## Mg2ZnBeTe4 (Pm)
r²SCAN+rVV10 results
E_form: -0.64 eV/atom

## Ga2 Ru1 (Fddd)
HSE06 results
E_form: -0.56 eV/atom
lab value: formation enthalpy = -123 kJ/mol (powder, high-temperature direct synthesis calorimetry)

## O12 Sc4 Ti3 (P-1)
HSE06 results
E_form: -3.47 eV/atom

## La2 Mg1 O2 (I4/mmm)
r2SCAN results
E_form: -2.46 eV/atom

## Cr6C5 (C2/m)
r2SCAN results
E_form: 0.03 eV/atom

## In2Hf8N9 (R-3m)
r2SCAN results
E_form: -1.65 eV/atom

## O32 Sb2 Sn23 Sr7 (P1)
r2SCAN results
E_form: -1.73 eV/atom

## Bi3 Pt4 Sb5 (R3)
r2SCAN results
E_form: -0.42 eV/atom

## Cu19 I1 Sn20 (P-3m1)
r²SCAN+rVV10 results
E_form: -0.01 eV/atom

## In2 Mn6 O9 (P-31m)
r2SCAN results
E_form: -1.81 eV/atom

## Pb1 Sb2 Sn1 Te2 (P3m1)
r²SCAN+rVV10 results
E_form: -0.22 eV/atom

## I4 Nb4 Se9 (P4/nmm)
r²SCAN+rVV10 results
E_form: -0.68 eV/atom